First-principles data

AsFCl2 (space group No. 8)
functional: HSE06+D3(BJ)
remark: doubtful: it relaxed to a cell whose proportions differ from the given one's by over 8%
calculated band gap: 5.1 eV

ScBiS3 (space group No. 161), +1.6% [1-100] uniaxial strain, lateral dimensions fixed
functional: PBEsol
calculated band gap: 1.5 eV

ordered Al0.6Ga0.4As (space group No. 44)
functional: PBEsol
calculated band gap: 1.2 eV

Ca2In3Sn (space group Cm)
functional: PBEsol
calculated band gap: 0.0 eV

SrZrN2 (space group No. 166)
functional: PBEsol
calculated band gap: 0.2 eV

V3AgCu (space group I4mm)
functional: HSE06
calculated band gap: 0.0 eV

SrZnO2 (space group No. 166), (10-10) plane strained biaxially by -2%
functional: DD-RSH-CAM+SOC
calculated band gap: 5.6 eV
measured: SrZnO2 (Pnma): band gap 3.95 eV (nanostructure, optical absorption edge)

Cd2ZnSe3 (space group Cc)
functional: evGW0@PBEsol
calculated band gap: 1.5 eV
measured: Cd2ZnSe3 (alloy, P63mc): band gap 1.99 eV (295 K, photoluminescence)

Na2CaO2 (space group P-3m1)
functional: DD-RSH-CAM
calculated band gap: 5.9 eV

ordered Zn0.75Hg0.25Te (space group No. 160)
functional: HSE06
calculated band gap: 1.2 eV

alpha-BeO, under uniaxial strain of -2.25% in the [0001] direction
functional: B3PW91
calculated band gap: 9.9 eV
measured: unstrained BeO (wurtzite, P63mc): band gap 10.6 eV

sphalerite-type CdTe, +2% biaxial (111) strain at constant perpendicular cell length
functional: HSE06
calculated band gap: 1.3 eV
measured: unstrained CdTe (F-43m): band gap 1.49 eV (300 K)

Al3B3As4Sb2 (space group No. 156), +1.5% biaxial (0001) strain at constant perpendicular cell length
functional: PBEsol
calculated band gap: 0.0 eV

TiReSeTe3 (space group No. 156)
functional: HISS
calculated band gap: 0.0 eV

MoRu (space group No. 221), fixed VRu cell
functional: HSE06
calculated band gap: 0.0 eV
measured: unstrained Mo0.5Ru0.5 (alloy): band gap 0 eV (a metal, no gap)

ordered K0.5Rb0.5BiS2 (space group No. 5)
functional: AM05
calculated band gap: 1.6 eV

Zr3O (space group No. 167), fixed Zr3N cell
functional: HSE06
calculated band gap: 0.0 eV

ordered Cs0.4K0.6Cl0.2I0.8 (space group No. 71)
functional: SCAN+rVV10
calculated band gap: 4.2 eV

Sc2C (space group P-3m1), -1% biaxial strain in the (0001) plane
functional: LDA
calculated band gap: 0.0 eV

K2ThSnS4 (space group P2/m), on the lattice of Tl2ThSnS4
functional: PBEsol
calculated band gap: 1.2 eV

Ca2AuN (space group No. 166)
functional: SCAN
calculated band gap: 0.9 eV

CsLiCdS2 (space group No. 119)
functional: RS-DDH
calculated band gap: 3.6 eV

matlockite-type SrFI
functional: AM05
calculated band gap: 4.5 eV

CsK2F3 (space group No. 164)
functional: HSE06
calculated band gap: 7.9 eV